## BiVO4 (space group P4/nbm), (100) surface, 11.2 Å film
HSE06+D3(BJ) results
calculated energy gap: 2.8 eV

## TiGeO4(100) surface (space group Cmmm, No. 65), film thickness 6.4 Å
B3LYP results
calculated energy gap: 4.6 eV

## Cd2AsBr(11-20) surface (space group P3m1, No. 156), film thickness 6.7 Å
HSE06 results
calculated energy gap: 1.8 eV

## Sc3AlN4 (space group P2/c, No. 13)
PBEsol results
calculated energy gap: 0.2 eV

## ScInGaAlO6 (space group R3, No. 146)
GW (G0W0@PBEsol) results
calculated energy gap: 4.8 eV

## Cs2CdF4 (space group I4/mmm), (001) surface, 14.9 Å film
HSE06 results
calculated energy gap: 5.9 eV

## α-germanium monoselenide (space group Pnma, No. 62)
PBE0@PBE results
calculated energy gap: 1.8 eV
observed: band gap = 1.0 eV (single crystal, optical absorption)

## SnGeSi(11-20) surface (space group P3m1, No. 156), H-terminated 6.2 Å slab
r2SCAN results
calculated energy gap: 1.6 eV

## GaAlNAs(11-20) surface (space group P3m1, No. 156), film thickness 7.0 Å
PBEsol results
calculated energy gap: 0.9 eV

## NbSSe (space group R3m, No. 160), 2D form, 1L nanosheet
r²SCAN+rVV10 results
calculated energy gap: 0.0 eV

## niobium(IV) carbide(0001) surface (space group P63/mmc, No. 194), film thickness 8.9 Å
RPBE results
calculated energy gap: 0.0 eV
observed: bulk NbC (NaCl type, Fm-3m): band gap = 0 eV (a metal, no gap)

## rock salt lithium iodide(110) surface, film thickness 6.3 Å
HSE06@PBE results
calculated energy gap: 4.1 eV
observed: bulk LiI (Fm-3m): band gap = 5.9 eV

## WMoO6 (space group Pm, No. 6), 2D form, number of layers: 2
HSE06@PBE results
calculated energy gap: 2.2 eV

## Ru (space group Cmcm)
LDA results
calculated energy gap: 0.0 eV
observed: Ru (hexagonal, P63/mmc): band gap = 0 eV (a metal, no gap)

## CaSeO4 (space group I41/a), (001) surface, 8.7 Å film
HSE06@PBE results
calculated energy gap: 5.6 eV

## KLiTaNbO6 (space group R3, No. 146)
PBE results
calculated energy gap: 2.6 eV

## α-tin(II) selenide (space group Pnma, No. 62), 2D form, number of layers: 3
PBE results
calculated energy gap: 0.8 eV
observed: SnSe (alpha phase, Pnma): band gap = 1.4 eV (few layers, film, 6 layers, 4.2 K, scanning tunneling spectroscopy)

## IrGe(010) surface (space group Pnma, No. 62), film thickness 5.3 Å
r2SCAN results
calculated energy gap: 0.0 eV
observed: bulk IrGe (B13, MnP type, Pnma): band gap = 0 eV (a metal, no gap)

## AlN (space group P-6m2), sheet, 3 layers
HSE06@PBE results
calculated energy gap: 3.5 eV
observed: bulk AlN (phase not stated): band gap = 6.3 eV (5 K)

## W3Mo2Si10 (space group C2/m, No. 12)
rVV10 results
calculated energy gap: 0.0 eV

## molybdenum diphosphide(010) surface (space group Cmc21, No. 36), film thickness 16.7 Å
vdW-DF2 results
calculated energy gap: 0.0 eV
observed: bulk MoP2 (orthorhombic Cmc21): band gap = 0 eV (metallic, no gap)

## α-cristobalite SiO2 (space group P43212), (100) surface, 5.0 Å film
PBE+D3 results
calculated energy gap: 6.6 eV
observed: bulk SiO2 (phase not stated): band gap = 9.0 eV (300 K)

## Al4Ga2As3I3 (space group Cm, No. 8)
PBEsol+D3(BJ) results
calculated energy gap: 0.0 eV

## zirconium monocarbide, (110) slab, approximately 8 Å thick, with Ti on the outermost Zr sites
r²SCAN+SOC results
calculated energy gap: 0.0 eV